DFT results

Compound & Symmetry & System & Method & Remark & Result & measured \\
\hline
(121)-oriented orthorhombic lanthanum gallium oxide surface & - & - & r2SCAN & - & ionization potential (IP) 6.4 eV & - \\
monoclinic WCaSr2O6 & #14 & - & r2SCAN+rVV10 & - & mean atomic volume 14 Å^3/atom & volume 13.84 Å³/atom (293 K, diffraction) \\
monoclinic Ni3NaO6 & #12 & - & r2SCAN & the magnetic order is undecided & largest site-resolved magnetic moment 0.81 Bohr magnetons; net magnetization 0.00 T; energy gain of the FM state over the most stable alternative spin configuration -1 meV per magnetic atom & - \\
monoclinic calcium aluminum silicon nitride (CaAlSiN3) & #4 & (100) slab & r2SCAN & about 0.3 eV more on a face of like energy & semilocal ionisation potential IP = E_vac − EV 3.86 eV; electron affinity χ from a semilocal functional 0.02 eV & - \\